crystal & space group & case & theory & remark & result & measured \\
\hline
rutile GeO2 & P42/mnm & (100) surface, 9.0 Å film & PBE & - & electron affinity 6.39 eV & - \\
rock-salt ScC & - & - & MACE-MPA-0 (machine-learned potential) & - & longitudinal speed of sound in a polycrystal 7.538 km/s; transverse speed of sound in a polycrystal 3.732 km/s; elastic Debye temperature 532.6 K & - \\
monoclinic BiSb3Se3Te3 & Cm, No. 8 & neutral vacancy on the Se sublattice (V_Se) (site 2 of 3), 30-atom cell & HSE06@PBE & doubtful: the step to a band edge, which was taken from another method's bands, may not hold here & calculated gap between filled and empty levels 0.063 eV & - \\
orthorhombic TiGeO4 & Cmmm, No. 65 & - & PET-OMat-S (machine-learned potential) & - & volume 10.3 Å³ per atom & - \\
trigonal NbWS3Se & P3m1, No. 156 & neutral vacancy on the S sublattice (V_S) (site 3 of 3), 24-atom cell & GFN1-xTB (tight binding) & - & density of states within about 0.4 eV of the Fermi level 0.464 states/eV per atom & - \\
trigonal Bi2Se & P-3m1, No. 164 & Cl substitutional on Se (Cl_Se) (6-fold site), 1 in 12 & PBEsol & - & substitution energy -1.02 eV & - \\
RbAu & Pm-3m & (110) surface, 17.8 Å film & MACE-MPA-0 (machine-learned potential) & - & surface energy 0.17 J/m² & - \\
Ti2CrMo3N6 & P-31m & - & PBE & - & volume 9.6 Å³ per atom & - \\
HfGeO4 & Cmmm & - & HSE06@PBE & - & calculated smallest direct gap 3.186 eV & - \\
Al5InN6 & C2/m & (010) surface, 4.4 Å film & PBEsol & - & mean distance to the nearest neighbour 2.028 Å; distance between the film's outermost nuclei 2.999 Å; shortest distance between two atoms 1.960 Å & - \\
rhombohedral ZnHfO3 & R3c, No. 161 & - & PBEsol & - & volume 11.4 Å³ per atom & - \\
orthorhombic Ta2O5(010) slab & Pmmn, No. 59 & 19.7 Å film & PBE & - & ionization potential 5.61 eV & - \\
cubic Ta(111) slab & Im-3m, No. 229 & 5.7 Å film & LDA & - & density of states within about 0.2 eV of the Fermi level 1.088 states/eV per atom & - \\
trigonal SnGe & P3m1, No. 156 & - & r²SCAN & - & density of states within about 0.4 eV of the Fermi level 0.116 states/eV per atom & - \\
cubic Al3GaN4 & Pm-3m, No. 221 & neutral O interstitial (O_i), 32-atom cell & PBEsol & - & largest shift of a host atom 0.637 Å & - \\
Mg3NiC4 & Immm & - & PBEsol & - & volume 10.5 Å³ per atom & - \\
monoclinic W2SeTe3 & C2/m, No. 12 & - & HSE06@PBE & - & calculated smallest direct gap 1.460 eV & - \\
cubic VNiSi & F-43m, No. 216 & neutral vacancy on the vanadium sublattice (v_V), 24-atom cell & PBE & - & mean outward shift of the defect site's first shell of neighbours 0.066 Å; largest shift of a host atom 0.066 Å & - \\
NbWTi2O8 & Cmmm & neutral O vacancy (next to 2 Ti and 1 W), 24-atom cell, from the pure elements & PBE & doubtful: it includes the strain energy of another functional's geometry & defect formation energy 5.65 eV & - \\
monoclinic Ge5Si & Cm, No. 8 & neutral vacancy on the Ge sublattice (V_Ge) (next to 2 Ge and 2 Si), 30-atom cell, Si-rich & optB88-vdW & doubtful: it includes the strain energy of another functional's geometry & defect formation energy 2.70 eV & - \\
trigonal Al2InGa3Sb6 & P31m, No. 157 & - & r²SCAN & - & volume 30.0 Å³ per atom & - \\
GeSi2O6 & C2 & neutral Si-on-Ge antisite, 36-atom cell, from the pure elements & PBE & doubtful: it includes the strain energy of another functional's geometry & defect formation energy -3.47 eV & - \\
Pt2Si3 & P63/mmc & (11-20) surface, 7.9 Å film & PBE & - & surface energy 1.19 J/m² & - \\
A15 Zr3Hg & - & neutral vacancy on the Zr sublattice (V_Zr), 32-atom cell, Hg-rich & PBEsol & - & defect formation energy 2.31 eV & - \\
W4Ge3Si5 & Amm2 & neutral Si-on-W antisite (next to 2 Ge and 8 Si), 24-atom cell, from the pure elements & r²SCAN & - & defect formation energy 4.81 eV & - \\
LaPd2Sb2 & P4/nmm & - & PBEsol & - & density of states within about 0.2 eV of the Fermi level 0.364 states/eV per atom & - \\
hexagonal Ti3Mo2WSe12 & P-62m, No. 189 & - & PBE+D3(BJ) & - & density 6.652 g/cm³; mean distance to the nearest neighbour 2.541 Å; lattice constant a 5.812 Å; lattice constant c 12.52 Å; mean distance from Mo to its 6 nearest neighbours 2.545 Å; mean distance from W to its 6 nearest neighbours 2.544 Å & - \\
AlIn3P4 & P-43m & - & WC & doubtful: it includes the strain energy of another functional's geometry & energy of mixing from AlP and InP in the F-43m structure 6.798 meV/atom & - \\
Hf2CSn MAX phase & P63/mmc & N substituting for C, 25% N & PBEsol & - & density of states within about 0.4 eV of the Fermi level 0.357 states/eV per atom & - \\
GaBP2 & P-4m2 & Sn substituting for Ga, 1 in 8 & PBE & - & substitution energy 2.13 eV & - \\
rhombohedral Li2O & R-3m, No. 166 & N substitutional on O (N_O), under +2% of biaxial strain in the (111) plane, 12.5% N & r²SCANh & - & calculated widest gap near the Fermi level 4.220 eV; calculated gap between filled and empty levels 0.000 eV; net spin moment of the cell 1 μB; largest spin moment on one atom 0.576 μB & undoped Li2O (Fm-3m): band gap = 8.0 eV \\
MoW2SeS5 & - & free-standing 2D crystal & PBEsol & doubtful: the cell and its end members may not have kept one structure & energy of mixing from Mo3SeS5 and W3SeS5 as such sheets -1.979 meV/atom & - \\